- F32 Hg7 Pb1 Rb16 (space group No. 123): r2SCAN0 computed energy band gap 4.09 eV
- Ag8 Al1 Ga7 Mg16 Te32 (space group No. 121): HSEsol computed energy band gap 2.16 eV
- Ge1 Pb3 S4 (space group No. 6): HSE06 computed energy band gap 1.60 eV
- Bi2 O1 S2 (space group No. 129): HSE06+D3 computed energy band gap 1.21 eV [experimental value: optical gap = 0.99 eV (from a Tauc plot that assumes a direct transition, at an unstated temperature, by diffuse reflectance, on a powder)]
- Be16 Hg16 Se1 Te31 (space group No. 5): HSEsol computed energy band gap 1.79 eV
- CaMgSiO4 olivine: HSE06 computed energy band gap 6.55 eV
- Be1 O3 Zn2 (space group No. 44): HSE06 computed energy band gap 3.56 eV
- Ba1 Ge7 P12 (space group No. 148): HSE06 computed energy band gap 0.98 eV [experimental value: band gap = 1.6 eV (powder, diffuse reflectance)]
- NaTbSi2O6 (space group P-1): HSE06 (remark: 4f levels left out) computed energy band gap 6.02 eV
- Mo1 N2 Ti1 (space group No. 194): HSE06 computed energy band gap 0.00 eV
- Li1 O8 Sm1 W2 (space group No. 82): HSE06 (remark: 4f levels left out) computed energy band gap 5.53 eV
- La2 Mg1 O4 (space group No. 64): HSE06 computed energy band gap 4.67 eV
- Pd1 Sb1 Ti1 (space group No. 216), treated as non-magnetic: r2SCAN+rVV10 computed energy band gap 0.00 eV
- O15 Sr1 V10 (space group No. 64): r2SCAN+U computed energy band gap 0.84 eV
- parakeldyshite (Na2ZrSi2O7) (space group No. 2): an optimally tuned hybrid with spin-orbit coupling computed energy band gap 8.14 eV
- AgNO3 (space group R3c): HSE06 computed energy band gap 3.58 eV
- Ge2 Pd5 Tb2 (space group No. 123): HSE06 (remark: 4f levels left out) computed energy band gap 0.00 eV
- Ca1 O1 Ti3 (space group No. 63): r2SCAN computed energy band gap 0.00 eV
- Cu1 Zn5 Zr1 (space group No. 62): r2SCAN computed energy band gap 0.00 eV
- monoclinic As2Se3 (space group No. 14): r2SCAN+rVV10 computed energy band gap 1.50 eV [experimental value: optical gap = 2.0 eV (monoclinic, single crystal, 10 K, direct-transition fit to absorption edge)]
- BeCdSi2P4 (space group I-4): r2SCAN computed energy band gap 1.63 eV
- Mg1 O8 Pa3 (space group No. 221): HSE06 computed energy band gap 0.00 eV
- Ba4 In2 Se5 Te2 (space group No. 127): evGW0 computed energy band gap 3.29 eV
- MoSeS (space group P-3m1): r2SCAN+rVV10 computed energy band gap 0.85 eV [experimental value: MoSeS (Janus 1H monolayer, P3m1): optical gap = 1.75 eV (monolayer, 77 K, photoluminescence)]